| crystal | space group | system | theory | remark | result | measured |
|---|---|---|---|---|---|---|
| tetragonal Tl<sub>2</sub>CdGeTe<sub>4</sub> | No. 121 | -2% uniaxial strain along [001] | PBE | without LO-TO splitting | top zone-centre optical mode 206 cm^-1 | - |
| rhombohedral ordered PbZnSe<sub>0.5</sub>Te<sub>1.5</sub> | No. 160 | - | PBEsol | doubtful: it includes the strain energy of another functional's geometry | formation enthalpy -0.3 eV per atom | - |
| monoclinic NaSc2AuO4 | C2/m, no. 12 | under uniaxial strain of -0.8% in the [100] direction | PBE | - | average volume per atom 14 Å3/atom | - |
| rhombohedral Co<sub>3</sub>IrSi<sub>4</sub> | No. 146 | - | PET-OMat-S (machine-learned potential) | - | K<sub>0</sub> 220 GPa | - |
| MgAgNiF6 | P-31c | - | PBE+U | - | largest local magnetic moment (spin contribution) 1.840 Bohr magnetons | - |
| Li2AgHF2 | P-3m1 | -0.75% biaxial strain in the (0001) plane | PBE+D3(BJ) | - | average volume per atom 10 Å3/atom | - |
| Si2GeO6 | C222 | +2.4% biaxial strain in the (100) plane | rigid-ion Morse (force field) | - | strain energy 10.28 meV/atom; direction-averaged in-plane stress σ<sub>ip</sub> (positive for tension) 4.629 GPa | - |
| orthorhombic ZrNiSi<sub>2</sub> | No. 31 | +1.6% biaxial strain in the (001) plane, other dimensions held | PBE | - | calculated band gap E<sub>g</sub> 0.0 eV | - |
| monoclinic ordered Y<sub>3</sub>Sc<sub>0.5</sub>In<sub>0.5</sub>N<sub>4</sub> | No. 12 | - | PBE | - | conduction-band effective mass 0.27 mₑ | - |
| orthorhombic ordered Hg<sub>0.25</sub>Zn<sub>0.75</sub>Te | No. 38 | -3% uniaxial strain along [010], other dimensions held | PBEsol | - | harmonic average of the effective mass of holes over crystal directions 0.140 mₑ; strain energy 7.270 meV/atom; tension-positive uniaxial stress -2.586 GPa | - |
| HfSi5N8 | I-4 | - | GLLB-SC | - | harmonic average of the effective mass of holes over crystal directions 1.868 mₑ | - |
| cubic nickelous oxide | No. 225 | at 20 GPa | r2SCAN | doubtful | DOS within ~0.2 eV of E<sub>F</sub> 0.831 states/eV per atom; average Fermi velocity 4.387 10⁵ m/s | - |
| monoclinic Ta<sub>2</sub>Nb<sub>4</sub>CN<sub>2</sub> | No. 5 | - | r2SCAN | - | a-axis lattice constant 5.337 Å; lattice parameter b 9.248 Å; cell length c 4.947 Å; density 10.52 g/cc; ⟨d<sub>NN</sub>⟩ 2.164 Å; angle between the a and c axes of the conventional cell 90.21 ° | - |
| orthorhombic CuBiH<sub>4</sub> | No. 65 | - | LDA | - | Fermi-level density of states 0.213 states/eV per atom | - |
| monoclinic YScAl<sub>2</sub>N<sub>4</sub> | No. 10 | -1.5% biaxial strain in the (001) plane, other dimensions held | GW (G₀W₀@PBE) | - | calculated band gap E<sub>g</sub> 1.4 eV | - |
| Ba2YNbO6 | Fm-3m | +0.75% biaxial strain in the (110) plane | PBE | - | strain energy 1.180 meV/atom; direction-averaged in-plane stress σ<sub>ip</sub> (positive for tension) 1.840 GPa | - |
| rhombohedral ordered Ge<sub>0.3</sub>Si<sub>0.7</sub> | No. 160 | - | PBE | - | formation enthalpy 0.0 eV per atom | - |
| tetragonal AgIn | No. 123 | +1% biaxial strain in the (100) plane, other dimensions held | PET-OMat-S (machine-learned potential) | without LO-TO splitting | top zone-centre optical mode 112 cm^-1 | - |
| orthorhombic TiPtSi | No. 62 | - | PET-MAD-S 1.6 (machine-learned potential) | - | lowest ω<sub>opt</sub>(Γ) (< 0 if imaginary) 70.57 cm^-1 | - |
| orthorhombic CrVO4 | Cmcm | - | PW91 | - | net magnetic moment μ 0.5 μ_B/atom | - |
| rhombohedral LuTbTe<sub>2</sub> | No. 166 | - | PBEsol | - | DOS within ~0.2 eV of E<sub>F</sub> 2.155 states/eV per atom; average Fermi velocity 1.326 10⁵ m/s; spin polarisation in the vicinity of the Fermi level -78.82 %; largest local magnetic moment (spin contribution) 5.509 Bohr magnetons | - |
| Hf2CN | R-3m | - | PET-OMat-S (machine-learned potential) | - | formation enthalpy -1.5 eV per atom | - |
| CsCl-type LaAg | No. 221 | - | r2SCAN+rVV10 | - | average volume per atom 27 Å3/atom | volume 26.58 Å³/atom (diffraction) |
| monoclinic Co<sub>3</sub>Ni<sub>3</sub>P<sub>2</sub>As<sub>4</sub> | No. 8 | +1.6% biaxial strain in the (010) plane | r2SCAN | - | DOS within ~0.4 eV of E<sub>F</sub> 0.435 states/eV per atom | - |